First-principles data

## Nb2V (I4/mmm)
HSE results
volume: 16.3 Å3/atom

## wolframite nickel(II) tungstate, biaxial ε_∥ = +0.75%, (010) plane
r2SCAN+rVV10 results
remark: not the ground state
volume: 10.6 Å3/atom
experiment: unstrained NiWO4 (P2/c): volume 10.65 Å³/atom (diffraction)

## Bi4SOSe2Cl4 (Cm)
r2SCAN+D3(BJ) results
volume: 27.1 Å3/atom

## rhombohedral barium titanium oxide (R3m), biaxial ε_∥ = +1.6%, (0001) plane
rigid-ion Morse (force field) results
remark: doubtful
volume: 13.1 Å3/atom
experiment: unstrained BaTiO3 (R3m): volume 12.83 Å³/atom (diffraction)

## CrB-type vanadium monoboride, under uniaxial strain of -1.6% in the [010] direction
GGA-PBEsol results
volume: 8.8 Å3/atom
experiment: unstrained VB (Cmcm): volume 9.16 Å³/atom (295 K, diffraction)

## SiAsH (P3m1)
rev-vdW-DF2 results
volume: 19.5 Å3/atom

## Eu4O4SeS (C2/m)
HSE results
volume: 17.8 Å3/atom

## AlZnMg (F-43m)
AM05 results
volume: 19.1 Å3/atom

## ordered Mg0.4Zn0.6O (I-4m2), P = 6 GPa
GGA-PBEsol results
volume: 11.4 Å3/atom

## Bi3AlGa3N (Pmm2)
OFR2 results
volume: 23.4 Å3/atom

## ordered Ge0.5Sn0.5S0.5Se0.5 (Cm)
r²SCAN results
remark: doubtful: it relaxed to a cell whose proportions differ from the given one's by over 8%
volume: 25.6 Å3/atom

## Pb5GeTe6 (C2/m)
PET-MAD-S 1.6 (machine-learned potential) results
volume: 33.7 Å3/atom

## AgCo3Ca2 (R-3m)
r²SCAN results
volume: 17.4 Å3/atom

## AuCaBi (F-43m)
vdW-DF-cx results
volume: 27.4 Å3/atom
experiment: volume 26.80 Å³/atom (diffraction)

## double perovskite Sr2AlTaO6 (Fm-3m)
LDA results
volume: 11.4 Å3/atom

## Fe2Sr2OSe2F2 (I4/mmm), P = 12 GPa
OFR2 results
volume: 14.6 Å3/atom